Calculated properties

When orthorhombic LaTaO4 is calculated with r2SCAN, the a-axis length is 3.956 Å, the b-axis lattice constant is 14.74 Å, the lattice parameter c is 5.646 Å, the ρ is 7.747 g/cc and the nearest-neighbor distance averaged over all atoms is 2.024 Å. When it is measured, a = 3.946, b = 14.706, c = 5.664 Å (diffraction, on the paper's own axes).
We ran HSE06 on yttrium tin telluride (Y2SnTe4) (Cm) (under 1 GPa) and found that its a-axis length is 15.69 Å, its b-axis lattice constant is 4.355 Å, its lattice parameter c is 7.861 Å, its ρ is 5.622 g/cc, its nearest-neighbor distance averaged over all atoms is 3.015 Å and its shortest Y nearest-neighbour distance is 3.004 Å.
We ran r2SCAN on intermetallic Ir4CuAuZn6 (C2/m) (C2/m ordering) and found that its a-axis length is 8.364 Å, its b-axis lattice constant is 6.219 Å, its lattice parameter c is 6.653 Å, its ρ is 14.37 g/cc and its nearest-neighbor distance averaged over all atoms is 2.575 Å.
When scandium silver chromium oxide (ScAgCr2O8) (I-4m2) is calculated with HSE06, the a-axis length is 7.041 Å, the lattice parameter c is 6.060 Å, the ρ is 4.254 g/cc, the nearest-neighbor distance averaged over all atoms is 1.744 Å, the shortest Cr nearest-neighbour distance is 1.635 Å and the first-shell Cr bond distance (max.) is 1.638 Å.